Simulation summary

According to DFT (PBEsol), tetragonal TiGeO4 (I-4) has a calculated VBM–CBM gap of 3.95 eV.
According to PBEsol+D3, SrCaNI (P-6m2) (P3m1 order with 100% unlike pairs) (remark: doubtful: it includes the strain energy of another functional's geometry) has an energy relative to the P63mc ordering of 0.044 meV atom⁻¹.
According to DFT (r2SCAN), monoclinic Hg2InGa4 (C2/m) (remark: doubtful: it includes the strain energy of another functional's geometry) has a formation enthalpy of 0.12 eV per atom.
According to PET-OMAD-S+D3(BJ) (machine-learned potential), orthorhombic barium silicide (-1.5% biaxial strain in the (010) plane) has a volume per atom of 25.7 Å³ per atom. When unstrained BaSi2 (Pnma) is measured, the volume is 29.03 Å³/atom (diffraction).
At the r²SCAN+D3(BJ)-ATM+SOC level, triclinic C6H6In2F2O4 (P-1) (at 1 GPa) (remark: doubtful) shows a directionally averaged hole effective mass (harmonic mean) of 3.166 mₑ.
According to MACE-MPA-0 (machine-learned potential), rhombohedral Zr7Cr6 (R-3m) has a volume per atom of 17.9 Å³ per atom.
According to hybrid DFT (HSE06), monoclinic Au3PTe2S2 (Pc) (on the lattice of Ag3PTe2S2) has a calculated Eg (direct) of 1.099 eV.
At the PBEsol+DMFT level, monoclinic NbWS4 (P2/m) shows a largest long-lived d-shell local moment in the paramagnetic state of 0.116 μ_B, a maximum instantaneous local moment of a d shell of 1.676 μ_B and a quasi-particle mass in units of the bare band mass of 1.043.
According to DFT (r2SCAN), orthorhombic Cd3Sn2SeTe4 (Imm2) has an electronic DOS in a window of about ±0.2 eV centered on the Fermi energy of 0.190 states/eV per atom.
According to DFT (r2SCAN), Mg2PbSnS4 (P2/m) has a calculated Eg (direct) of 1.324 eV.
According to DFT (r2SCAN), rhombohedral CoNi3Si4 (R3) (+1% biaxial strain in the (11-20) plane) has a lattice parameter a of 6.321 Å, a unit cell dimension c of 7.715 Å, a density ρ of 6.546 g/cm³, an average nearest-neighbor distance of 2.331 Å, a shortest Co–neighbor distance in the first coordination shell of 2.311 Å and a maximum first-shell bond length around cobalt of 2.412 Å.
At the DFT (PBEsol) level, tetragonal Ta4MoIr3 (I4/mmm) shows a formation enthalpy of -0.35 eV per atom.
At the hybrid DFT (HSE06) level, zircon-type gadolinium orthovanadate (-0.75% biaxial strain in the (100) plane) shows a magnetic moment per atom of 1.17 Bohr magnetons per atom.
At the hybrid DFT (HSE06) level, a two-dimensional structure of ordered W0.5Mo0.5O3 (remark: doubtful) shows an EA of 6.52 eV.
At the MACE-MPA-0 (machine-learned potential) level, tetragonal Pb3MgS4 (P4/mmm) (+2% biaxial strain in the (001) plane) shows a volume per atom of 26.2 Å³ per atom.
At the PBEsol+SOC level, tetragonal ordered Cd0.5Hg0.5O (P4/nmm) shows an electronic DOS in a window of about ±0.2 eV centered on the Fermi energy of 0.140 states/eV per atom.